First-principles data

Q: What does LDA give for AlGa₂PSb₂ [I4̄m2] (remark: doubtful)?
A: The me* is 0.18 m_e.

Q: What does r2SCAN give for LaIrSb [P6₃/mmc]?
A: The mean atomic volume is 25.1 Å³ per atom.

When MgZn3O4 (alloy, P63mc) is measured, the band gap is 3.83 eV (film, optical absorption).
Q: What does N12-SX give for MgZn₃O₄ [P4̄m2] (+2% (001) biaxial strain)?
A: The calculated band gap is 3.04 eV.

Task: estimate the HSE06 result for Fe₃N₂ [I4/mmm] (uniaxial ε_[100] = +1.5%, ε⊥ = 0) (remark: not the ground state).
Answer: density of states N(E) averaged over approximately EF ± 0.4 eV 0.327 states/eV per atom, maximum spin magnetic moment on a single atom 3.769 μ_B, E_strain 2.440 meV atom⁻¹ and σ_uniaxial (tensile > 0) 4.584 GPa

Q: What does HSE06 give for BaCaF₄ [I4₁/amd] (keeping the SrCaF₄ lattice)?
A: The min. optical phonon freq. at Γ (imag. as negative) is 117.3 1/cm.

Q: What does LDA give for HfPtSi [Pnma]?
A: The E_form is -1.16 eV atom⁻¹.

Q: What does PET-MAD-S 1.6 (machine-learned potential) give for Hf2ZrGa3Al6 [Fmmm] (-0.8% biaxial strain in the (001) plane)?
A: The mean atomic volume is 17.0 Å³ per atom.

Task: estimate the PET-OMat-S (machine-learned potential) result for MnIrBr₆ [R3̄].
Answer: elastic tensor component C44 17.10 GPa, max. Γ phonon freq. (computed cell) 196.9 1/cm, VRH Poisson's ratio 0.247, longitudinal sound speed in the polycrystalline material 2.671 km/s, transverse acoustic velocity vT in polycrystalline form 1.548 km/s and Debye temperature from elastic wave velocities 172.2 K

Q: What does r2SCAN give for GaAl₂In₂BAs₆ [Cm]?
A: The mean atomic volume is 22.8 Å³ per atom.

Task: estimate the HSE06 result for LaLiSTe [R3̄m] (+1.5% (101̄0) biaxial strain, out-of-plane dimension fixed).
Answer: calculated lowest direct bandgap 3.300 eV, E_strain 3.687 meV atom⁻¹ and mean in-plane stress σ∥ (positive = tensile) 1.379 GPa

Q: What does r2SCAN+D3(BJ)-ATM give for α-RbN3 [I4/mcm]?
A: The relative permittivity εr (electronic contribution, averaged over directions) is 2.486, the static refractive index n(0) averaged over directions is 1.577 and the signed birefringence (nε − nω) is -0.199.

Q: What does LC-ωPBE give for HfSn₂O₆ [P3̄1m] (under uniaxial strain of -1.2% in the [0001] direction)?
A: The calculated lowest direct bandgap is 10.61 eV, the E_strain is 0.923 meV atom⁻¹ and the σ_uniaxial (tensile > 0) is -2.036 GPa.

Task: estimate the PBEsol result for Li₂InAlSe₄ [I4̄].
Answer: calculated band gap 2.17 eV

Q: What does PBEsol give for V6RhPd [Pm-3]?
A: The calculated band gap is 0.00 eV.

Q: What does PBEsol+D3(BJ) give for Ag₈Al [I4/mmm] (remark: doubtful: it includes the strain energy of another functional's geometry)?
A: The E_form is -0.01 eV atom⁻¹.

Task: estimate the HSE03 result for Al₄NP₂Sb [P4̄m2] (remark: without LO-TO splitting).
Answer: highest optical phonon frequency at Γ 502 1/cm

Q: What does PBEsol give for tungsten(IV) oxide (WO₂) [Fm3̄m] (-1% (001) biaxial strain)?
A: The density of states N(E) averaged over approximately EF ± 0.2 eV is 1.327 states/eV per atom, the Fermi-surface average of vF is 2.040 10⁵ m/s, the polarization-averaged intraband plasma energy is 4.270 eV, the bare in-plane plasma frequency ωp,ab is 4.229 eV, the Drude plasma energy ħω_p along the c axis is 4.351 eV and the direction-averaged ρλ is 6.481 10⁻¹⁶ Ω m².

Task: estimate the r2SCAN+D3(BJ) result for Pt₄S₃Se₅ [P3m1] (+2% (0001) biaxial strain).
Answer: unit-cell edge length a 3.734 Å, lattice constant c 19.82 Å, ρ 8.819 g/cm³, average nearest-neighbor distance 2.476 Å, shortest center-to-vertex distance in the S coordination polyhedron 2.445 Å and largest S–ligand distance in the first coordination shell 2.446 Å

Q: What does PBEsol give for GaB₃As₃Bi [P3m1] (remark: without LO-TO splitting)?
A: The highest optical phonon frequency at Γ is 652 1/cm.

Task: estimate the PET-OMat-S (machine-learned potential) result for MgZn₂Se₃ [I4̄m2] (-2% (001) biaxial strain).
Answer: E_strain 4.140 meV atom⁻¹ and mean in-plane stress σ∥ (positive = tensile) -1.365 GPa

Task: estimate the HSE06 result for nickel trialuminide (NiAl₃) [Pmmm].
Answer: density of states N(E) averaged over approximately EF ± 0.2 eV 0.335 states/eV per atom

Q: What does BEEF-vdW give for Cr2Ir [Cmcm] (+1.12% shear strain between [100] and [010])?
A: The density of states N(E) averaged over approximately EF ± 0.2 eV is 1.250 states/eV per atom, the E_strain is 0.707 meV atom⁻¹ and the shear stress is 1.585 GPa.

In the lab, MgSiAs2 (I-42d) shows a band gap of 1.83 eV.
Task: estimate the PBEsol result for chalcopyrite magnesium silicon arsenide.
Answer: calculated band gap 1.06 eV

Q: What does DD-PBE0+SOC give for LaLu3O4F4 [Imm2]?
A: The calculated band gap is 5.17 eV.

Task: estimate the LDA result for CuSnBi [F4̄3m] (at 4.5 gigapascals) (remark: without LO-TO splitting).
Answer: highest optical phonon frequency at Γ 129 1/cm

As measured, unstrained ZnGeP2 (I-42d) has a volume of 20.05 Å³/atom (diffraction).
Q: What does r2SCAN give for chalcopyrite zinc germanium diphosphide [I4̄2d] (+2.4% (001) biaxial strain)?
A: The mean atomic volume is 20.4 Å³ per atom.

Task: estimate the GW (G0W0 from PBEsol) result for In3GaAl2N6 [P3m1].
Answer: calculated band gap 1.42 eV

Q: What does HSE06 give for Ti₂GaAl₃ [R3̄m]?
A: The min. optical phonon freq. at Γ (imag. as negative) is 78.49 1/cm.

Q: What does r2SCAN give for Zr₄PdPt₃Ge₄ [P4̄3m]?
A: The E_form is -1.06 eV atom⁻¹.

Q: What does PET-MAD-S 1.6 (machine-learned potential) give for Ba₆Sr₂MgCa₃ [Imm2] (under uniaxial strain of -0.75% in the [100] direction)?
A: The mean atomic volume is 52.3 Å³ per atom.

Q: What does SCAN give for KGaTe₂ [I4/mcm] (remark: doubtful: it includes the strain energy of another functional's geometry)?
A: The E_form is -0.78 eV atom⁻¹.

Q: What does PET-OMAD-S (machine-learned potential) give for Mg₂YSi₂ [P4/mmm] (+1.6% (001) biaxial strain)?
A: The E_strain is 4.831 meV atom⁻¹ and the mean in-plane stress σ∥ (positive = tensile) is 2.361 GPa.